Measurements on AgMg (Pm-3m) find a volume of 16.85 Å³/atom (diffraction). We ran rSCAN on B2 AgMg and found that its mean atomic volume is 18.1 A^3/atom.
Experimentally, Ge (Fd-3m) has a volume of 22.63 Å³/atom (diffraction). When 4H-Ge is calculated with DFT (r2SCAN), the mean atomic volume is 22.9 A^3/atom.
As measured, BaTe (Fm-3m) has a volume of 42.62 Å³/atom (diffraction). When rock-salt BaTe in Fm-3m is calculated with DFT-PBE, the mean atomic volume is 44.3 A^3/atom.
As measured, RhPb2 (I4/mcm) has a volume of 21.64 Å³/atom (diffraction). When RhPb2 in I4/mcm is calculated with DFT-PBE, the mean atomic volume is 22.8 A^3/atom.
In experiments on Ga (Cmce), the volume is 19.47 Å³/atom (diffraction). When Ga in Cmce is calculated with DFT-PBEsol, the mean atomic volume is 19.4 A^3/atom.
When Ta3NbC4 in Pmmm (-0.75% uniaxial strain along [001]) is calculated with DFT-PBE, the mean atomic volume is 11.2 A^3/atom.
When Ta2TiVC4 in C2/m is calculated with PET-OMAD-S (machine-learned potential), the mean atomic volume is 10.1 A^3/atom.
When TiNb2MoCo8 in P-4m2 is calculated with PET-OMat-S (machine-learned potential), the mean atomic volume is 12.4 A^3/atom.